Calculated properties

According to DFT-LDA, AlB2GaP4 (P-42m) has a lowest optical phonon at the zone centre (negative if imaginary) of 151.6 cm⁻¹.

According to DFT-LDA, AlB2Ga3N6 (Cm) (at 2.5 GPa) has a volume of 9 Å³ per atom.

According to GGA-PBEsol, Au2EuSn (Fm-3m) ((110) biaxial strain, ε = +1.2%) has a volume of 22 Å³ per atom.

According to GGA-PBEsol, AgHf2 (Fmmm) has a lattice constant a of 4.489 Å, a lattice constant b of 4.495 Å, a lattice constant c of 11.79 Å, a density of 12.98 g/cm³ and a mean distance to the nearest neighbour of 2.966 Å.

According to MACE-MPA-0 (machine-learned potential), C2SiZr (P63mc) has a shear modulus (Hill average) of 34.42 GPa, a Young's modulus (Hill average) of 95.77 GPa, an elastic constant C11 of 202.8 GPa, an elastic constant C12 of 119.8 GPa, an elastic constant C13 of 113.5 GPa and an elastic constant C33 of 221.1 GPa.

According to PET-MAD-S 1.6 (machine-learned potential), ordered In0.125Al0.875N (P4/mmm) ((001) biaxial strain, ε = +1%) has a volume of 9 Å³ per atom.

According to PBE+D3(BJ), Sb2Te3 (R-3m) (+3% uniaxial strain along [11-20]) (remark: without LO-TO splitting) has a highest zone-center phonon of 163 cm⁻¹. Experiment gives unstrained Sb2Te3 (rhombohedral, R-3m) a highest zone-centre phonon of 165 cm⁻¹ (Raman spectroscopy).

At the GFN1-xTB (tight binding) level, MoS2Se6W3 (Pm) (uniaxial [010] strain of +3%, laterally clamped) shows an energy relative to the unstrained cell of 8.362 meV/atom and a uniaxial stress, positive in tension of 4.626 GPa.

According to HSEsol, wurtzite indium mononitride (P63mc) ([0001] axis strained uniaxially by +1.6%) has a calculated smallest direct gap of 0.601 eV. In the lab, unstrained InN (wurtzite, P63mc) shows a band gap of 0.7 eV (298 K, approximate).

According to PW91, La2MnCoSi2 (P-4m2) (-1% biaxial strain in the (001) plane) has a calculated band gap of 0.0 eV.

At the PBE+U level, Co2Ge2Li2O7 (Ama2) shows a lattice constant a of 14.22 Å, a lattice constant b of 9.652 Å and a lattice constant c of 5.226 Å.

At the GGA-PBE level, a two-dimensional structure of Mg2OSe6Sn shows a mean distance to the nearest neighbour of 2.402 Å, a height between the outermost atoms of 3.752 Å, a lattice constant a of 6.919 Å and a mean distance from the O site to its first shell of neighbours of 1.984 Å.

According to PBEsol+D3(BJ), Ga5AlN6 (R3) (+1% uniaxial strain along [0001]) has a hole mass (harmonic mean over directions) of 0.506 m_e.

At the HSE06@PBE level, LiNbO2S (Cc) (+2.25% biaxial strain in the (001) plane, other dimensions held) shows a calculated band gap of 1.9 eV.

According to PBE+U, K2Mn4O7Zn2 (P42/mnm) has a largest spin moment on one atom of 4.510 μB.

According to r²SCAN, O4TaW (Pmn21) (remark: doubtful: it includes the strain energy of another functional's geometry) has a formation energy of -2.4 eV per atom.

At the GGA-PBEsol level, lead titanium oxide (R3m) (remark: doubtful: the cell is unstable against strain in DFT) shows an elastic constant C11 of 259.5 GPa, an elastic constant C12 of 97.03 GPa, an elastic constant C13 of 59.61 GPa, an elastic constant C33 of 199.9 GPa and an elastic constant C44 of -43.31 GPa.

According to PW91, BaPd2As2 (P4/mmm) has a calculated band gap of 0.0 eV. Experimentally, it has a band gap of 0 eV (a metal, no gap).

At the MACE-MPA-0 (machine-learned potential) level, NiPdSi2 (Pmn21) (remark: without LO-TO splitting) shows a highest zone-center phonon of 380 cm⁻¹.

At the PBE+D3(BJ) level, GeSc2Se2Te2 (R3m) (at 1 GPa) shows a density of states within about 0.2 eV of the Fermi level of 0.818 states/eV per atom.

According to GGA-PBE, lead niobate (R3) has a lattice constant a of 10.63 Å, a lattice constant c of 11.83 Å, a density of 6.310 g/cm³, a mean distance to the nearest neighbour of 1.972 Å, a shortest distance from O to its first shell of neighbours of 1.818 Å and a longest distance from O to its first shell of neighbours of 2.332 Å. Experiment gives PbNb2O6 (phase not stated) a density of 6.6 g/cm³ (298 K).

According to HSE06+D3(BJ), GaAl2BN4 (P-6m2) (at 4 GPa) has a calculated smallest direct gap of 3.274 eV.

According to GGA-PBEsol, thallium fluorosilicate (Fm-3m) ((111)-plane biaxial strain: -3%, cell clamped out of plane) has a mean distance to the nearest neighbour of 1.971 Å, a shortest distance from F to its first shell of neighbours of 1.703 Å and a longest distance from F to its first shell of neighbours of 1.703 Å.

According to GGA-PBEsol, LaYAl2O6 (P4/mmm) has an electron effective mass of 0.49 electron masses.

According to DFT-LDA, 2H-tungsten(IV) selenide has a formation energy of -0.5 eV per atom. When it is measured, the formation enthalpy is -185.3 kJ/mol, or -0.6402 eV/atom (298 K).

According to LDA+U, Cd2O4SnZn (P4mm) has a calculated band gap of 0.0 eV.

At the SevenNet-l3i5 (machine-learned potential) level, GaLuO3 (C2/m) shows a volume of 12 Å³ per atom.

At the SCAN level, jadeite (NaAlSi2O6) (C2/c) (remark: doubtful: it includes the strain energy of another functional's geometry) shows a formation energy of -3.1 eV per atom. When it is measured, the formation enthalpy is -3030.9 kJ/mol (jadeite, 298 K).

At the GGA-PBEsol level, orthorhombic dicalcium silicide ([010] axis strained uniaxially by -3%) shows a calculated band gap of 0.3 eV. Measurements on unstrained Ca2Si (Pnma) find a band gap of 0.9 eV (298 K).

According to GGA-PBEsol, body-centered cubic vanadium metal has a density of states within about 0.2 eV of the Fermi level of 1.775 states/eV per atom and a mean Fermi velocity of 3.936 10⁵ m/s.

According to revTPSS, CoFeNiPt (Pmmm) ((010) biaxial strain, ε = +0.8%) has a magnetic moment of 1.4 μB per atom. When unstrained Fe0.25Co0.25Ni0.25Pt0.25 (alloy, Fm-3m) is measured, the saturation moment per atom is 1.464 μB (magnetization isotherm at 50 K).

At the DFT-LDA level, Cl4Li2Mn (Fmmm) shows a largest spin moment on one atom of 4.214 μB.